Simulation summary

Q: What does GGA-PBEsol give for BaSrZr₂O₆ in I4̄2m, tetragonal (remark: doubtful: it includes the strain energy of another functional's geometry)?
A: The E_form is -3.4 eV/atom.

Q: What does PET-OMat-S+D3(BJ) (machine-learned potential) give for BiSb₃Se₂Te₄ in R3m, rhombohedral?
A: The E_form is -0.2 eV/atom.

Q: What does SevenNet-l3i5 (machine-learned potential) give for ZrNiSi2 in Pmn21?
A: The E_form is -0.7 eV/atom.

Q: What does DFT-LDA give for a two-dimensional (2D) nanosheet of SnPt₂S₂Te₄?
A: The E_form is -0.3 eV/atom.

Task: estimate the GGA-PBE result for Ga₂Al₃P₄As in R3m, rhombohedral.
Answer: E_form -0.5 eV/atom

Task: estimate the MACE-MPA-0+D3(BJ) (machine-learned potential) result for BaSrTi₂O₆ in P4/mmm, tetragonal.
Answer: E_form -3.3 eV/atom

Q: What does PET-MAD-S 1.6 (machine-learned potential) give for SnGeS₂Se₂ in Pm, monoclinic (remark: doubtful: it includes the strain energy of another functional's geometry)?
A: The E_form is -0.3 eV/atom.

Task: estimate the GGA-PBE result for Sc₃AlN₄ in C2/m, monoclinic (remark: doubtful: it includes the strain energy of another functional's geometry).
Answer: E_form -1.7 eV/atom

When MgCuAl2 (Cmcm) is measured, the formation enthalpy is -63.3 kJ/mol, or -0.164 eV per atom.
Task: estimate the GGA-PBE result for S-MgCuAl₂ (remark: doubtful: it includes the strain energy of another functional's geometry).
Answer: E_form -0.2 eV/atom

Q: What does MACE-MPA-0+D3(BJ) (machine-learned potential) give for Ga3AsSb2 in Cmc21?
A: The E_form is -0.2 eV/atom.

Task: estimate the GGA-PBEsol result for SnGeSi in P3m1.
Answer: E_form 0.1 eV/atom

Task: estimate the PET-OMat-S (machine-learned potential) result for Mg₃Cd₅Zn₂S₆Se₄ in P1, triclinic.
Answer: E_form -0.9 eV/atom